Within DFT-HSE06, Sb_Te (site 2 of 3) in ZnCd5Se3Te3 (P3m1) (sublattice concentration 1/9) (remark: doubtful) is found to have a computed widest gap near the Fermi level of 0.993 eV. Mn_Ag (site 1 of 2) in Ag2BeSiSe4 (I-4) (25% Mn-doped) was studied in r²SCANh (remark: doubtful: the moment doesn't fit the electron count, so bands are partly filled on this k-mesh), where its computed widest gap near the Fermi level equals 1.828 eV, its computed gap between filled and empty levels equals 0.000 eV, its net spin moment of the cell equals 4.25 μB and its largest spin moment on one atom equals 4.228 μB. NaBi2TaO6 (R3) was studied in DFT-HSE06, where its computed widest gap near the Fermi level equals 4.375 eV and its computed gap between filled and empty levels equals 4.375 eV. P_Se (next to 1 Cd, 1 Mg and 2 Zn) in ordered Mg0.25Cd0.25Zn0.5Se (Cm) (sublattice concentration 1/16) was studied in DFT-HSE06 (remark: doubtful: a missing or small moment may come from starting with too little spin, or none), where its computed widest gap near the Fermi level equals 2.140 eV and its computed gap between filled and empty levels equals 0.000 eV. Neutral V_O in NiBa3N2O (P4/mmm) (28 atoms/cell) was studied in DFT-HSE06 (remark: doubtful: the moment doesn't fit the electron count, so bands are partly filled on this k-mesh), where its computed widest gap near the Fermi level equals 0.520 eV, its computed gap between filled and empty levels equals 0.000 eV, its net spin moment of the cell equals 7.5 μB and its largest spin moment on one atom equals 1.253 μB. Within DFT (LDA), AsS (P212121) is found to have a computed widest gap near the Fermi level of 1.522 eV and a computed gap between filled and empty levels of 1.522 eV. In experiments on AsS (P21/c), the band gap is 2.4 eV (single crystal, photoconductivity threshold). Within HISS, TiYNO2 (I2_12_12_1) is found to have a computed widest gap near the Fermi level of 2.991 eV and a computed gap between filled and empty levels of 2.991 eV. Within DFT-HSE06, MgAl2O4 (Cmcm) is found to have a computed widest gap near the Fermi level of 7.109 eV and a computed gap between filled and empty levels of 7.109 eV.